Calculated properties

- Sr2Pd3P3 (Immm): DFT (r2SCAN) nearest-neighbour P–P distance 2.26 Å, shortest Pd–P bond length 2.41 Å, shortest Sr–Pd bond length 3.14 Å, shortest Sr–P bond length 3.18 Å
- CsRbGa2H8 (No. 166): DFT (r2SCAN) me* in the ab plane 0.61 m0, effective mass of electrons along the crystallographic c axis 0.60 m0
- DyAu2Si2 (I4/mmm): DFT (r2SCAN) average volume per atom 18.3 Å³ per atom; vs measured: volume = 18.06 Å³/atom (diffraction)
- Ca4HgCl8 (C2/m): r2SCAN+rVV10 average Bader charge of Ca 1.60 e, average Bader charge of Hg 0.02 e, average Bader charge of Cl -0.80 e
- NpOF3 (No. 12): r2SCAN+rVV10 average volume per atom 14.8 Å³ per atom
- RbCeMnTe3 (Cmcm): r2SCAN+rVV10 convex hull distance ΔE_hull 5 meV/atom, energy of cohesion 4.00 eV atom⁻¹, ρ_calc 5.06 g/cm3, formation energy per atom including spin-orbit coupling -1.297 eV atom⁻¹
- Ca6Ag5Sn (No. 71): DFT (r2SCAN) shortest Ca–Ag bond length 3.18 Å, shortest Ca–Sn bond length 3.22 Å
- Pr3WO6(BO3) (No. 173): DFT (r2SCAN) average Bader charge of Pr 2.30 e, average Bader charge of W 3.10 e, average Bader charge of B 2.39 e, average Bader charge of O -1.38 e
- Cu3GeSe2S2 (No. 5): DFT (r2SCAN) band center ε_4p − EF of occupied Se states -3.50 eV, number of electrons in occupied 3p states per S atom 4.7, band center ε_3p − EF of occupied S states -4.12 eV
- CsSnBrCl2 (No. 140): r2SCAN+rVV10 average Bader charge of Cs 0.88 e, average Bader charge of Sn 1.29 e, average Bader charge of Br -0.69 e, average Bader charge of Cl -0.74 e
- Rb2KCdF6 (P21/c): DFT (r2SCAN) DOS at the Fermi level 0.87 per eV per atom
- Nb3Al2C (No. 213): DFT (r2SCAN) average QTAIM atomic volume of Nb 15.5 Å³, average QTAIM atomic volume of Al 15.7 Å³, average QTAIM atomic volume of C 11.4 Å³
- Pa2N3H (C2/m): DFT (r2SCAN) hole effective mass along b 0.66 m0, hole mass mh at 9 degrees from [10−1] 1.6 m0, hole mass mh at 26 degrees from [101] 1.9 m0
- SrNi4B (No. 191): DFT (r2SCAN) absorption cross section per particle volume (C_abs/V) for a small sphere immersed in water, 400 to 700 nm 18 μm²/μm³, absorption cross section per particle volume (C_abs/V) for a small sphere immersed in water, 700 to 1350 nm 5.3 μm²/μm³
- BaPt5Si3 (No. 63): hybrid DFT (HSE06) calculated band gap Eg 0.00 eV
- Ra3Sb2S8 (No. 164): r2SCAN+rVV10 shifted to the HSE06 gap calculated absorption onset relative to the band gap 0.23 eV, direct absorption onset at α = 10 μm⁻¹ 3.90 eV, optical absorption coefficient for vertical transitions at a wavelength of 589 nm 0.00 per μm, ideal PCE at 0.5 μm absorber thickness (direct transitions only) 8.0 %